Computed values

Compound & Symmetry & Theory & Result & experiment \\
\hline
tetragonal BaZn2As2 & - & HSE & computed band gap 0.3 eV & band gap 0.23 eV (tetragonal ThCr2Si2-type (beta), ceramic, four-probe dc conductivity) \\
cubic CsRbPd2F6 & Fm-3m, #225 & r²SCAN & net magnetization 0.0 μ_B/atom & - \\
rhombohedral BaPbHf2O6 & R3m, #160 & GGA-PBE & net magnetization 0.0 μ_B/atom & - \\
rhombohedral BaHfF6 & R-3, #148 & HSE & computed direct band gap 9.74 eV & - \\
rhombohedral TlCaI3 & R3c, #161 & HSEsol & V/N 42 A^3/atom & - \\
Cu2GeTe3 & Cc & HSE & computed band gap 0.2 eV & - \\
IrSBr5 & P-1 & HSE & computed band gap 2.6 eV & - \\
cubic Tl2UTcO6 & Fm-3m, #225 & r²SCAN & energy above the lowest-energy combination of other phases 52 meV atom⁻¹ & - \\
triclinic AgHgF8 & P-1, #2 & GGA-PBE & computed direct band gap 0.64 eV & - \\
rhombohedral CsPd3PbS2 & R-3m, #166 & r²SCAN & maximum local magnetic moment 0.20 μB; magnetization 0.05 T; Fermi-level spin polarization magnitude 1 %; E(lowest non-FM order) − E(FM) 0.0 meV per magnetic atom & - \\
Co2OF3 & Imma & r2SCAN+U & Li insertion capacity 69 mAh/g; average Li intercalation voltage 3.46 V & - \\
ThNBr & P4/nmm & HSE06+D3 & net magnetization 0.0 μ_B/atom & - \\
orthorhombic LiYGa & Immm, #71 & GGA-PBE & net magnetization 0.0 μ_B/atom & - \\
monoclinic CaFeVO5 & C2/c, #15 & r²SCAN & energy above the lowest-energy combination of other phases 30 meV atom⁻¹ & - \\
PaPt2Ga & Pnma & r²SCAN & net magnetization 0.0 μ_B/atom & - \\
orthorhombic Sr2Mn2SbAs3 & Imm2, #44 & r2SCAN+rVV10 & E(lowest non-altermagnetic order) − E(lowest altermagnetic order) 0.8 meV per magnetic atom; average altermagnetic (AM) splitting of opposite-spin bands 0.006 eV & - \\
tetragonal NaTl2Cl3 & I4/mmm, #139 & r2SCAN+rVV10 & net magnetization 0.0 μ_B/atom & - \\
AuTaBr8 & P-1 & HSE & computed direct band gap 2.21 eV & - \\
cubic VOs3 & Pm-3m, #221 & GGA-PBE & heat of formation -0.1 eV/atom & - \\
rhombohedral Ca3EuN2H2 & R-3m, #166 & r²SCAN & heat of formation -0.8 eV/atom & - \\
orthorhombic RhBi3 & Pnma, #62 & r²SCAN & V/N 28 A^3/atom & - \\
rhombohedral NiRuF6 & R-3, #148 & r2SCAN+rVV10 & V/N 12 A^3/atom & - \\
orthorhombic LuVO3 & Pnma, #62 & GGA-PBE & V/N 11 A^3/atom & - \\
tetragonal SrRh6As4 & I4/mmm, #139 & the RPA on formation and cohesion (on PBEsol's orbitals) & cohesive energy E_coh from ACFDT-RPA 4.73 eV/atom & - \\
monoclinic Pd2OF2 & C2/c, #15 & r²SCAN & V/N 14 A^3/atom & - \\
monoclinic CsGaO2 & C2/c, #15 & r²SCAN & V/N 22 A^3/atom & - \\
LuAuSi & P-6m2 & GGA-PBE & V/N 19 A^3/atom & volume 18.79 Å³/atom (diffraction) \\
tetragonal EuCuTeF & P4/nmm, #129 & r²SCAN & mass per unit volume 7.44 g/cm^3; cohesive energy 4.36 eV/atom & - \\
double perovskite Ca2ScOsO6 & - & r²SCAN & mass per unit volume 5.73 g/cm^3; energy above the lowest-energy combination of other phases -36 meV atom⁻¹; cohesive energy 6.12 eV/atom & - \\
paratellurite (TeO2) & - & HSE & computed band gap 4.2 eV & optical gap 3.5 eV \\
tetragonal Tl2CuNiCl6 & I4/m, #87 & r2SCAN+U & net magnetization 0.0 μ_B/atom & - \\
trigonal Lu6Co6Ni16Al & P3m1, #156 & r²SCAN & V/N 14 A^3/atom & - \\